Crystal & Symmetry & Case & Functional & Remark & Result & expt. \\
\hline
MoS4Se2W2 & - & 2D sheet, -1.5% biaxial strain in its plane & PBEsol & doubtful & electron affinity 4.07 eV & - \\
S8SnZr3 & - & 2D sheet & HSE06 & - & ionization energy 7.19 eV & - \\
Ga2InP3 & P3m1, No. 156 & -1.2% biaxial strain in the (11-20) plane & GFN1-xTB (tight binding) & - & atomic volume 23.1 Å3/atom & - \\
AgIn & P-6m2, No. 187 & - & PET-OMat-S (machine-learned potential) & - & minimum optical phonon frequency ω_min at the Γ point (imaginary modes negative) 72.35 cm-1 & - \\
stannic selenide (SnSe2) & - & 2D sheet & WC & - & ionization energy 6.07 eV & - \\
iron palladium (FePd) & Pm-3m, No. 221 & at 3 GPa & r²SCAN & not the ground state & atomic volume 13.8 Å3/atom & - \\
Al4P3As & P-4m2 & - & GFN1-xTB (tight binding) & - & minimum optical phonon frequency ω_min at the Γ point (imaginary modes negative) 74.77 cm-1 & - \\
PtGeO2 & P4mm & - & rev-vdW-DF2 & - & minimum optical phonon frequency ω_min at the Γ point (imaginary modes negative) -67.80 cm-1 & - \\
geikielite (magnesium titanium trioxide) & - & - & r²SCAN & - & atomic volume 10.2 Å3/atom & volume = 10.25 Å³/atom (diffraction) \\
lithium iron orthosilicate (Li2FeSiO4) & Amm2, No. 38 & - & PET-OMat-S (machine-learned potential) & - & B0 45 GPa & - \\
Ni5PdSn2 & Pmm2, No. 25 & +2.25% shear strain between [100] and [010] & PBE & - & D(E) averaged from about 0.2 eV below to about 0.2 eV above EF 0.654 states/eV per atom; strain energy 1.338 meV per atom; shear stress 1.398 GPa & - \\
GST225 (Ge2Sb2Te5) & Cm, No. 8 & +1.2% uniaxial strain along [001] & PBEsol & doubtful: the gap is so narrow that the bands may be crossed or inverted & computed E_gap 0.07 eV & unstrained Ge2Sb2Te5 (amorphous): optical gap = 0.7 eV (Tauc gap, r = 2, approximate, Tauc plot) \\
CoMn2Ru & Pmmm, No. 47 & - & r²SCAN & - & net magnetization 1.87 μ_B/atom & - \\
Al2GaN3 & Cm, No. 8 & +2.4% biaxial strain in the (001) plane & CHGNet 0.3.0 (machine-learned potential) & - & atomic volume 11.2 Å3/atom & - \\
Al2CoMo & P4/mmm, No. 123 & - & PBE & - & minimum optical phonon frequency ω_min at the Γ point (imaginary modes negative) 132.3 cm-1 & - \\
rock-salt indium mononitride & - & - & PBE & - & shear modulus (VRH average) 92.88 GPa; polycrystalline Young's modulus (Hill) 232.1 GPa; stiffness matrix element C11 245.2 GPa; stiffness matrix element C12 109.2 GPa; stiffness matrix element C44 114.4 GPa & - \\